First-principles data

formula & symmetry & system & experimental value & theory & calculated band gap [eV] \\
\hline
ZnO2 & Pa-3 & - & ZnO2 (Pa-3): band gap = 4.6 eV (nanostructure, optical absorption) & DD-PBE0 & 5.01 \\
cubic copper aluminum fluoride CuAlF$_{4}$ & P$\bar{4}$3m & under 4 GPa & - & LDA & 0.46 \\
orthorhombic NbOBr$_{3}$ & Aem2 & - & - & HSE06+D3 & 3.01 \\
tetragonal hafnium rhodium silver silicide HfRh$_{4}$Ag$_{2}$Si & P4/mmm & using the HfRh$_{4}$Zn$_{2}$Si cell parameters & - & HSE06 & 0.00 \\
monoclinic MgV$_{2}$O$_{2}$F$_{8}$ & C2/m & +2% biaxial strain in (001), no Poisson relaxation & - & CAM-B3LYP & 8.85 \\
monoclinic ruthenium oxide RuO$_{4}$ & C2/c & (001) plane strained biaxially by -1% & - & DD-r2SCANH & 4.61 \\
tetragonal Mg$_{4}$RuAu$_{3}$ intermetallic & P4/mmm & - & - & PBEsol+SOC & 0.00 \\
rhombohedral Ga$_{3}$AlAs$_{3}$Sb & R3m & - & - & B3PW91 & 0.98 \\